the strontium aluminum niobium oxide Sr2AlNbO6 [P4/mmm] (+1.5% uniaxial strain along [100], other dimensions held) was studied in PBEsol (remark: doubtful), where its m_e* equals 0.40 mₑ.
Within PET-MAD-S 1.6 (machine-learned potential), the thallium aluminum chloride TlAlCl4 [I4/mcm] is found to have a ΔH_f of -1.51 eV/atom.
Within MS2, TiTaGe2Si2 [F222] is found to have a DOS within ~0.2 eV of E_F of 0.278 states/eV per atom.
Within r²SCAN, Ti2NbTa2C5 [R3m] (at 3 GPa) is found to have a cell volume per atom of 10.7 Å3/atom.
ordered Ge0.3Si0.7 [Cm] (+1.2% uniaxial strain along [100]) was studied in PET-OMAD-S (machine-learned potential), where its strain energy per atom equals 1.213 meV per atom and its σ (uniaxial, tension positive) equals 1.537 GPa.
Within PBE+D4, the sodium copper aluminum sulfide NaCuAlS3 [Imm2] (remark: doubtful) is found to have a lowest optical-branch frequency at the BZ center (negative for an imaginary mode) of -254.2 cm⁻¹.
Within PBE, CoMo intermetallic [Pm-3m] (on the lattice of WMo) is found to have a DOS within ~0.2 eV of E_F of 1.242 states/eV per atom, a degree of spin polarisation around E_F of 0.91 % and a largest on-site spin moment of 1.713 Bohr magnetons.
CdAl [R-3m] was studied in PET-MAD-S 1.6 (machine-learned potential), where its elastic Debye temperature θ_D equals 235.6 K.
Within RPBE, a 2D sheet of ordered Zr0.5Ti0.5Se2 (+2% biaxial strain in its plane) is found to have an electron affinity (EA) of 5.29 eV.
Within PBE, CoNi2Cu intermetallic [P2/m] is found to have a DOS within ~0.2 eV of E_F of 1.268 states/eV per atom, a mean magnitude of the group velocity on the Fermi surface of 2.447 10⁵ m/s, a degree of spin polarisation around E_F of -71.78 % and a largest on-site spin moment of 1.663 Bohr magnetons.
the lithium zirconium sulfide LiZr2S4 [C2/m] (-3.6% biaxial strain in the (100) plane, other dimensions held) was studied in MS2, where its DOS within ~0.2 eV of E_F equals 0.281 states/eV per atom.
Within PBEsol, the praseodymium copper sulfide Pr2CuS4 [I4/mmm] (at 1 GPa) is found to have a net magnetic moment μ of 0.54 μB per atom.
Within PBE, a 2D sheet of Ga6Se5S is found to have a calculated energy gap of 1.87 eV.
Within r²SCAN, the barium lead hafnium oxide BaPbHf2O6 [P4/mmm] (-1.6% biaxial strain in the (001) plane) is found to have a direction-averaged hole mass m_h (harmonic mean) of 0.550 mₑ, a strain energy per atom of 9.307 meV per atom and a mean in-plane stress σ_∥ (positive = tensile) of -6.730 GPa.
Within PBEsol, AuCuSn2 intermetallic [P-3m1] (-1.2% uniaxial strain along [0001]) is found to have a DOS within ~0.2 eV of E_F of 0.317 states/eV per atom, a mean magnitude of the group velocity on the Fermi surface of 11.40 10⁵ m/s, a strain energy per atom of 1.448 meV per atom and a σ (uniaxial, tension positive) of -1.859 GPa.
Within WC, Sc3InGa2N6 [C2/c] (remark: doubtful: it includes the strain energy of another functional's geometry) is found to have a configurational energy (C2 ordering taken as zero) of -6.931 meV per atom.
bcc Co was studied in LDA, where its DOS within ~0.2 eV of E_F equals 1.540 states/eV per atom, its mean magnitude of the group velocity on the Fermi surface equals 2.977 10⁵ m/s, its degree of spin polarisation around E_F equals -81.00 % and its largest on-site spin moment equals 1.699 Bohr magnetons. Experiment gives Co (Im-3m) an ordered moment of 1.7 μB (film, for Co).
Within PBE+D4, the indium aluminum arsenide In6AlAs7 [I-4m2] (remark: doubtful: it includes the strain energy of another functional's geometry) is found to have a ΔH_f of -0.20 eV/atom.
Within PBE, Ge3Si3N8 [R-3m] is found to have a m_e* of 0.37 mₑ.
Within PBEsol, ordered AlSb0.25P0.75 [P-43m] (+1% uniaxial strain along [001]) is found to have a cell volume per atom of 22.5 Å3/atom.
zinc-blende Si0.5Ge0.5 [F-43m] was studied in GFN1-xTB (tight binding), where its cell volume per atom equals 23.1 Å3/atom.
InScPI [P-6m2] was studied in rev-vdW-DF2, where its ΔH_f equals -0.75 eV/atom.
Within r²SCAN, the cadmium tin oxide CdSn2O3 [C2/m] (-1.2% uniaxial strain along [010]) is found to have a unit-cell edge length a of 9.998 angstrom, a b of 5.422 angstrom, a lattice parameter c of 8.542 angstrom, a density of 6.250 g cm⁻³, a mean nearest-neighbor separation of 2.154 angstrom and a minimum distance from Sn to its nearest neighbors of 2.121 angstrom.
ordered Sn0.5Ge0.5 [Pmma] (at 6 GPa) was studied in PW91, where its calculated energy gap equals 0.00 eV.
Within PBEsol, the strontium bismuth niobium oxide Sr2BiNbO6 [Pmm2] (remark: doubtful) is found to have a direction-averaged hole mass m_h (harmonic mean) of 1.138 mₑ.
Within AM05, MnPtCo2Ni4 intermetallic [Pmm2] is found to have a net magnetic moment μ of 1.01 μB per atom.
cubic perovskite BaGeO3 (at 2 GPa) was studied in r²SCAN, where its cell volume per atom equals 11.9 Å3/atom.
Within rev-vdW-DF2, Sn4AsF4Cl [Cm] is found to have a cell volume per atom of 21.2 Å3/atom.
the cadmium mercury zinc telluride CdHgZnTe3 [P3m1] was studied in PBEsol, where its VRH shear modulus G equals 15.98 GPa, its VRH Young's modulus equals 42.71 GPa, its C11 equals 67.65 GPa, its C12 equals 32.57 GPa, its C13 equals 29.11 GPa and its C33 equals 75.56 GPa.
Within CHGNet 0.3.0 (machine-learned potential), Cu is found to have a bulk modulus B of 171 GPa. As measured, it has a bulk modulus of 137 GPa (fcc, 298 K).
the tantalum tungsten hafnium sulfide TaW2HfS8 [P-6m2] was studied in PBE (remark: doubtful: it includes the strain energy of another functional's geometry), where its ΔH_f equals -1.03 eV/atom.
the cesium silver manganese oxide CsAgMnO3 [Cmcm] was studied in PBE+U, where its unit-cell edge length a equals 6.131 angstrom, its b equals 11.20 angstrom and its lattice parameter c equals 5.676 angstrom.